{"compound": "Pd", "space_group": "Fm-3m", "system": "(111) surface, 15.9 Å film", "method": "DFT (PBE)", "N(E) within ~0.2 eV of EF [states/eV per atom]": 2.265}
{"compound": "YTi2Ga4", "space_group": "I4/mmm", "method": "r2SCAN meta-GGA", "N(E) within ~0.4 eV of EF [states/eV per atom]": 0.724}
{"compound": "diamond-cubic Ge", "space_group": "Fd-3m", "system": "neutral H interstitial, 32-atom cell, from the pure elements", "method": "DFT (PBE)", "remark": "doubtful: it includes the strain energy of another functional's geometry", "formation energy [eV]": 1.83}
{"compound": "Ga2Al3As5", "space_group": "P1", "system": "neutral V_Al (site 3 of 3), supercell size: 30 atoms, reference: pure elements", "method": "DFT (PBEsol)", "formation energy [eV]": 3.72}
{"compound": "TaNb3AsP3", "space_group": "Cm", "system": "(010) surface, 8.4 Å film", "method": "DFT (PBEsol)", "vacuum work function [eV]": 4.61}
{"compound": "ZrTi3Si3Ge", "space_group": "Pm", "system": "neutral V_Si (site 2 of 3), supercell size: 32 atoms, reference: pure elements", "method": "DFT (PBEsol)", "formation energy [eV]": 2.64}
{"compound": "polar orthorhombic ZrO2", "method": "SevenNet-l3i5 (machine-learned potential)", "volume per atom [A^3/atom]": 11.8, "observed": "volume = 11.28 Å³/atom (diffraction)"}
{"compound": "alpha-Co (10-10) surface", "system": "6.5 Å thick", "method": "DFT (PBEsol)", "net spin moment [μ_B/atom]": 1.72}
{"compound": "t-HfO2", "system": "Ta_Hf, site fraction 1/8", "method": "DFT (PBEsol)", "remark": "doubtful: it includes the strain energy of another functional's geometry", "substitution energy [eV]": 3.63}
{"compound": "ε-Lu2S3", "method": "r2SCAN meta-GGA", "a-axis length [Å]": 6.726, "c [Å]": 18.21, "crystal density [g/cm^3]": 6.229, "average nearest-neighbour interatomic distance [Å]": 2.651, "minimum distance between any two atoms [Å]": 2.651, "observed": "a = 6.73, c = 18.21 Å (Al2O3 type), density = 6.26 g/cm³ (corundum)"}
{"compound": "ZrSnTe (100) surface", "space_group": "P4/nmm", "system": "6.2 Å thick", "method": "DFT (PBE)", "surface energy σ [J/m²]": 0.95}
{"compound": "Al3As2Sb", "space_group": "I-4m2", "system": "neutral Al_As, supercell size: 30 atoms, reference: pure elements", "method": "DFT (PBEsol)", "formation energy [eV]": 3.34}